| Compound | Symmetry | Case | Functional | Remark | Cell volume per atom [A^3/atom] | expt. |
|---|---|---|---|---|---|---|
| VTa3O10 | #6 | biaxially strained by +0.75% in the (100) plane | r²SCAN | - | 13.5 | - |
| GeSi3C3Sn | P3m1 | +0.75% biaxial strain in the (10-10) plane | PBEsol | - | 14.1 | - |
| Ta3Zr2NbN3 | Cm | +1% biaxial strain in the (001) plane | PBEsol | - | 14.0 | - |
| cubic BZO | #221 | - | PBEsol | - | 14.6 | volume 14.73 Å³/atom (diffraction) |
| B2 NiMn | Pm-3m | - | LAK | - | 13.2 | volume 13.23 Å³/atom (diffraction) |
| SnMo2TiS8 | #12 | - | SevenNet-0 (machine-learned potential) | - | 20.7 | - |
| CoTiGe | #189 | biaxially strained by -0.75% in the (0001) plane | MACE-MPA-0 (machine-learned potential) | - | 13.7 | - |
| HfZrO4 (hafnium zirconate) | #7 | - | PBE | - | 11.7 | - |
| VTaCN | #123 | - | PET-OMat-S (machine-learned potential) | - | 10.2 | - |
| MgSrS2 | #123 | - | MACE-MPA-0 (machine-learned potential) | - | 23.5 | - |
| Mo2SSe3 | #156 | biaxially strained by -1.5% in the (0001) plane | LDA | - | 18.3 | - |
| ZnSiN2 | P-6m2 | - | PBE+D3 | - | 11.7 | - |
| tetragonal zirconium oxide | - | biaxially strained by +2.4% in the (001) plane | rigid-ion Morse (force field) | doubtful | 11.5 | unstrained ZrO2 (P42/nmc): volume 11.16 Å³/atom (diffraction) |
| Al6TaNb | #12 | biaxially strained by +2% in the (001) plane | PBEsol | - | 16.1 | - |
| ZnSnO3 (zinc tin trioxide) | #12 | ε_[001] = +4.5%, uniaxial | PBE | - | 13.0 | - |
| In2PAs | #160 | biaxially strained by +2.4% in the (0001) plane | PBE+D3(BJ) | - | 28.2 | - |
| BiIn7Au4 | #38 | - | PET-OMat-S (machine-learned potential) | - | 25.7 | - |
| brannerite-type zinc metavanadate | #12 | ε_[010] = -3.6%, uniaxial | PBEsol | - | 11.1 | unstrained ZnV2O6 (C2): volume 11.07 Å³/atom (diffraction) |
| WTaSe2Te2 | P3m1 | - | PBE+D3(BJ) | - | 22.8 | - |
| WHfO4 | #65 | - | PBE | - | 12.2 | - |
| SrLi4Se2Br2 | #123 | - | PET-MAD-S 1.6 (machine-learned potential) | - | 25.7 | - |
| AlGa4P5 | #44 | biaxially strained by -3.6% in the (001) plane | PET-OMat-S (machine-learned potential) | - | 20.0 | - |
| In3Cu3Ag4 | #38 | pressurized to 5 GPa | PBEsol | - | 16.1 | - |
| InAlSb2 | P-4m2 | -0.75% biaxial strain in the (001) plane | PBE | - | 32.8 | - |
| MgCuAl4O8 | F-43m | - | PBEsol | - | 9.5 | - |
| Mn2PCl | #166 | pressurized to 4.5 GPa | PET-OMat-S (machine-learned potential) | - | 14.7 | - |
| Co6MoTa | #123 | biaxially strained by +1.5% in the (001) plane | MACE-MPA-0 (machine-learned potential) | - | 12.1 | - |
| WMoSi4 | P2 | - | PBEsol | - | 13.3 | - |
| Y2MgO4 | #139 | pressurized to 2 GPa | r²SCAN | - | 11.8 | - |
| HgTe | P3221 | -2% biaxial strain in the (0001) plane | r²SCAN | - | 32.0 | unstrained HgTe (F-43m): volume 34.01 Å³/atom (diffraction) |
| AlFe2B2 MAB phase | - | - | PBEsol | - | 8.9 | volume 9.28 Å³/atom (diffraction) |
| GeSiO4 | #51 | - | rigid-ion Morse (force field) | - | 18.9 | - |